{"compound": "GaAlB2N4", "space_group": "Amm2", "system": "-2.25% biaxial strain in the (001) plane", "method": "HSE06 hybrid DFT", "computed bandgap energy [eV]": 4.19}
{"compound": "sphalerite (ZnS)", "method": "PBE0", "computed min. direct gap [eV]": 4.072, "measured": "band gap 3.66 eV (zincblende, 300 K, direct)"}
{"compound": "La2TaNbO8", "space_group": "Cm", "method": "r2SCAN meta-GGA", "highest Γ-point phonon frequency of the simulation cell [cm⁻¹]": 815.4, "ΔH_mix relative to LaTaO4 (Cmc21) and LaNbO4 (Cmc21) [meV/atom]": 0.476}
{"compound": "MgTiRu2", "space_group": "P4/mmm", "method": "DFT (PBEsol)", "remark": "without LO-TO splitting", "highest optical phonon frequency at Γ [cm⁻¹]": 327}
{"compound": "BaMgZnGa2", "space_group": "I-4m2", "system": "+2% uniaxial strain along [110]", "method": "DFT-LDA", "density of states within about 0.2 eV of the Fermi energy [states/eV per atom]": 0.466}
{"compound": "Ta2Si3C4Ge", "space_group": "I-4m2", "method": "r2SCAN meta-GGA", "density of states within about 0.2 eV of the Fermi energy [states/eV per atom]": 0.525}
{"compound": "InAl3P3As", "space_group": "Amm2", "system": "pressurized to 1 GPa", "method": "PET-OMat-S (machine-learned potential)", "κl,avg (300 K) [W/m-K]": 23.36, "isotropic average of the lattice thermal conductivity tensor at 300 K in the absence of isotopic disorder [W/m-K]": 23.39}
{"compound": "CsNaMnTe2", "space_group": "I-4m2", "method": "PBEsol+DMFT", "maximum long-time d-shell magnetic moment in the paramagnetic phase [μB]": 4.860, "maximum instantaneous local moment of a d shell [μB]": 4.875}
{"compound": "CdIn2HfO6", "space_group": "R3", "method": "HSE06 hybrid DFT", "computed min. direct gap [eV]": 3.692, "hole effective mass (harmonic mean over directions) [m_0]": 1.464}
{"compound": "CaSb2O6", "space_group": "C2/m", "system": "on the lattice of CaV2O6", "method": "DFT (PBEsol)", "εs": 10.7}
{"compound": "HgTl2PbBr4", "space_group": "C2/m", "method": "HISS+SOC", "computed min. direct gap [eV]": 2.909}
{"compound": "TaRu2Cu", "space_group": "Fm-3m", "method": "PET-OMAD-S (machine-learned potential)", "polycrystalline shear modulus in the Voigt-Reuss-Hill approximation [GPa]": 73.07, "Young's modulus (Voigt–Reuss–Hill average) [GPa]": 199.0, "single-crystal elastic constant C11 [GPa]": 283.0, "single-crystal elastic constant C12 [GPa]": 219.1, "single-crystal elastic constant C44 [GPa]": 125.9, "isotropic Poisson ratio (VRH)": 0.362}
{"compound": "Hf4CO3", "space_group": "P4/mmm", "method": "MACE-MPA-0 (machine-learned potential)", "volume per atom [Å3/atom]": 11.8}
{"compound": "ZnV2O6", "space_group": "C2", "method": "HSE06 hybrid DFT", "remark": "doubtful: a label or description may not fit the structure that was computed", "computed bandgap energy [eV]": 4.11, "measured": "ZnV2O6 (C2/m): band gap 2.09 eV (powder, diffuse reflectance)"}
{"compound": "TiTe3", "space_group": "P21/m", "method": "rVV10", "compression modulus [GPa]": 33}
{"compound": "ordered In0.5Al0.5Bi", "space_group": "Pmmn", "method": "MACE-MPA-0 (machine-learned potential)", "remark": "without LO-TO splitting", "highest optical phonon frequency at Γ [cm⁻¹]": 180}
{"compound": "ScRh3C", "space_group": "Pm-3m", "method": "DFT (PBEsol)", "compression modulus [GPa]": 240}
{"compound": "BaMgCdGe2", "space_group": "F222", "method": "r2SCAN meta-GGA", "density of states within about 0.4 eV of the Fermi energy [states/eV per atom]": 0.304, "highest Γ-point phonon frequency of the simulation cell [cm⁻¹]": 241.9, "ΔH_mix relative to BaMg2Ge2 (I4/mmm) and BaCd2Ge2 (I4/mmm) [meV/atom]": -10.14}
{"compound": "Be3Mn3Se4Te2", "space_group": "P3m1", "method": "r2SCAN+rVV10", "remark": "not the ground state", "density of states within about 0.4 eV of the Fermi energy [states/eV per atom]": 0.217, "spin polarisation in the vicinity of the Fermi level [%]": -73.88, "maximum local spin moment [μB]": 4.453}
{"compound": "CoPdGe4", "space_group": "R-3m", "system": "-3% biaxial strain parallel to (0001), zero out-of-plane strain", "method": "r2SCAN meta-GGA", "density of states within about 0.2 eV of the Fermi energy [states/eV per atom]": 0.292, "E_strained − E_unstrained [meV/atom]": 25.17, "avg. in-plane stress (+ = tension) [GPa]": -8.662}
{"compound": "Rb2TeS2", "space_group": "Cmc21", "method": "HISS", "volume per atom [Å3/atom]": 33.0}
{"compound": "B3AlP3As", "space_group": "Pmm2", "method": "HSE06 hybrid DFT", "ΔHf [eV atom⁻¹]": -0.28}
{"compound": "Ge5SSeTe3", "space_group": "Cm", "system": "+2% biaxial strain in the (001) plane", "method": "HSE06 hybrid DFT", "computed bandgap energy [eV]": 0.64}
{"compound": "ordered Ga0.2Al0.8N", "space_group": "I4/m", "system": "+1.5% [001] uniaxial strain, lateral dimensions fixed", "method": "DD-r2SCANH", "computed min. direct gap [eV]": 5.738}
{"compound": "CaRuNiO6", "space_group": "P312", "method": "DFT (PBEsol)", "density of states within about 0.2 eV of the Fermi energy [states/eV per atom]": 0.498, "spin polarisation in the vicinity of the Fermi level [%]": 84.84, "polycrystalline shear modulus in the Voigt-Reuss-Hill approximation [GPa]": 41.32, "Young's modulus (Voigt–Reuss–Hill average) [GPa]": 110.3, "single-crystal elastic constant C11 [GPa]": 223.2, "single-crystal elastic constant C12 [GPa]": 118.2}
{"compound": "AgCd2InSe2S2", "space_group": "Fmm2", "method": "r2SCAN+D3(BJ)", "computed min. direct gap [eV]": 0.914}
{"compound": "InGa5P4As2", "space_group": "P3m1", "method": "PET-OMat-S (machine-learned potential)", "compression modulus [GPa]": 65}
{"compound": "Li5AgCu4", "space_group": "Cmmm", "method": "DFT (PBEsol)", "lowest ω_opt(Γ) (< 0 if imaginary) [cm⁻¹]": 59.83}
{"compound": "Cd2GaPN4", "space_group": "Pmn21", "method": "PET-OMat-S (machine-learned potential)", "lowest ω_opt(Γ) (< 0 if imaginary) [cm⁻¹]": 75.92}
{"compound": "In3GaTe2S2", "space_group": "Cm", "method": "HSE06+D3(BJ)", "remark": "doubtful", "electron band mass [m_0]": 0.20}
{"compound": "Sn2GePb9", "space_group": "P3m1", "method": "r2SCAN meta-GGA", "crystallographic density Dx [g/cm^3]": 7.712, "mean nearest-neighbour distance [angstrom]": 2.911, "unit-cell parameter a [angstrom]": 4.754, "c-axis lattice parameter [angstrom]": 23.92, "mean Pb-site bond distance (CN = 4) [angstrom]": 2.964}
{"compound": "HfWGeSi3", "space_group": "P4mm", "method": "HSE06 hybrid DFT", "computed bandgap energy [eV]": 0.00}